Calculated properties

Experiment gives HfSiO4 (phase not stated) an electronic permittivity of 3.8. According to PBEsol, HfSiO4 (I4_1/amd) has an average high-frequency dielectric constant of 3.969, a long-wavelength refractive index n∞ averaged over polarisation directions of 1.992 and a refractive index difference ne − no of 0.058.
According to SG4, Sr2PoS (P4/mmm) has an average high-frequency dielectric constant of 6.043, a long-wavelength refractive index n∞ averaged over polarisation directions of 2.458 and a refractive index difference ne − no of -0.050.
According to r²SCAN+D3(BJ)-ATM, BiAuRb2 (Cmcm) (remark: doubtful) has an average high-frequency dielectric constant of 7.354 and a long-wavelength refractive index n∞ averaged over polarisation directions of 2.712.
According to PBEsol, SnGe3Se8 (C2) (remark: doubtful) has an average high-frequency dielectric constant of 8.164 and a long-wavelength refractive index n∞ averaged over polarisation directions of 2.857.
According to r²SCAN+D4, Rb2CaZn2Se2S2 (Cm) has an average high-frequency dielectric constant of 4.336 and a long-wavelength refractive index n∞ averaged over polarisation directions of 2.082.
According to r²SCAN+D3(BJ), In4Se5S3 (Cm) (remark: doubtful) has an average high-frequency dielectric constant of 8.244 and a long-wavelength refractive index n∞ averaged over polarisation directions of 2.871.
At the EV93 level, BiSr2SbO6 (R3) shows an average high-frequency dielectric constant of 4.155, a long-wavelength refractive index n∞ averaged over polarisation directions of 2.038 and a refractive index difference ne − no of -0.180.
At the PBEsol level, Ag3PS3 (R3c) shows an average high-frequency dielectric constant of 8.956 and a long-wavelength refractive index n∞ averaged over polarisation directions of 2.993.
Experiment gives In2ZnS4 (R3m) a refractive index of 2.5 (single crystal, at 480 nm, interference fringes at 10 micrometre wavelength). Experiment gives In2ZnS4 (phase not stated) an electronic permittivity of 6 (in the basal plane, 300 K, uniaxial (non-spinel) modification, infrared). According to PBEsol, In2ZnS4 (P-42m) has an average high-frequency dielectric constant of 6.425 and a long-wavelength refractive index n∞ averaged over polarisation directions of 2.535.
At the r²SCAN level, Na3LiH12Si8O24 (P1) shows an average high-frequency dielectric constant of 2.303 and a long-wavelength refractive index n∞ averaged over polarisation directions of 1.518.
According to PBEsol, Au2Ca3SrO4Cl2 (Pm) has an average high-frequency dielectric constant of 4.156 and a long-wavelength refractive index n∞ averaged over polarisation directions of 2.039.
According to PBEsol, ZrSrAs2O8 (C2/m) has an average high-frequency dielectric constant of 3.367 and a long-wavelength refractive index n∞ averaged over polarisation directions of 1.835.
At the PBEsol level, SnCdO3 (R3c) (remark: doubtful) shows an average high-frequency dielectric constant of 5.294 and a long-wavelength refractive index n∞ averaged over polarisation directions of 2.301.
According to GAM, Mg2Al2Se3Te2 (P-3m1) has an average high-frequency dielectric constant of 6.561, a long-wavelength refractive index n∞ averaged over polarisation directions of 2.561 and a refractive index difference ne − no of -0.137.
At the HLE16 level, Sr2P2O7 (C2/m) shows an average high-frequency dielectric constant of 2.364 and a long-wavelength refractive index n∞ averaged over polarisation directions of 1.537.
At the LDA level, Ca2NF (Fd-3m) shows an average high-frequency dielectric constant of 4.480, a long-wavelength refractive index n∞ averaged over polarisation directions of 2.117 and a refractive index difference ne − no of 0.000.
According to PBEsol, Au2AsPO8 (C2) has an average high-frequency dielectric constant of 4.224 and a long-wavelength refractive index n∞ averaged over polarisation directions of 2.055.
At the PBEsol level, BiSbV2O8 (I-4) shows an average high-frequency dielectric constant of 8.238 and a long-wavelength refractive index n∞ averaged over polarisation directions of 2.870.
At the HLE16 level, Ra2TeF2 (I4/mmm) shows an average high-frequency dielectric constant of 3.605, a long-wavelength refractive index n∞ averaged over polarisation directions of 1.899 and a refractive index difference ne − no of -0.205.
According to EV93, Ga2La2Te2SeS (Pm) has an average high-frequency dielectric constant of 12.82 and a long-wavelength refractive index n∞ averaged over polarisation directions of 3.581.
At the PBEsol level, MgCs2Br4 (I4/mmm) shows an average high-frequency dielectric constant of 3.082, a long-wavelength refractive index n∞ averaged over polarisation directions of 1.755 and a refractive index difference ne − no of -0.024.
At the EV93 level, AuBa2N (R-3m) (remark: doubtful) shows an average high-frequency dielectric constant of 9.943 and a long-wavelength refractive index n∞ averaged over polarisation directions of 3.153.
At the LDA level, IrKCs2H6 (Fm-3m) shows an average high-frequency dielectric constant of 3.694, a long-wavelength refractive index n∞ averaged over polarisation directions of 1.922 and a refractive index difference ne − no of 0.000.
At the EV93 level, SnSi3O8 (P3m1) shows an average high-frequency dielectric constant of 2.116, a long-wavelength refractive index n∞ averaged over polarisation directions of 1.455 and a refractive index difference ne − no of 0.026.